Calculated properties

When tetragonal Pd12Zn3As in P4/mmm is calculated with DFT-r2SCAN, the V/N is 14.7 A^3/atom.
When Pd4Cu5 in I4/mmm is calculated with DFT-r2SCAN, the V/N is 13.1 A^3/atom.
We ran r²SCAN+rVV10 on orthorhombic CsBiHg2S4 in I222 and found that its V/N is 31.0 A^3/atom.
We ran r²SCAN+rVV10 on Y3GeTe2 in Immm and found that its V/N is 27.9 A^3/atom.
When monoclinic barium bismuth oxide in C2/m is calculated with DFT-r2SCAN, the V/N is 17.0 A^3/atom. Experimentally, BaBiO3 (R-3) has a volume of 16.52 Å³/atom (diffraction).
We ran DFT-r2SCAN on trigonal Ba3In2Ga2Ge4 in P-3m1 and found that its V/N is 28.2 A^3/atom.
We ran DFT-r2SCAN on monoclinic Ag5Bi2F12 in C2/m and found that its V/N is 14.4 A^3/atom.
When rhombohedral Cu2Mn3TiS8 in R-3m is calculated with DFT-r2SCAN, the V/N is 17.5 A^3/atom.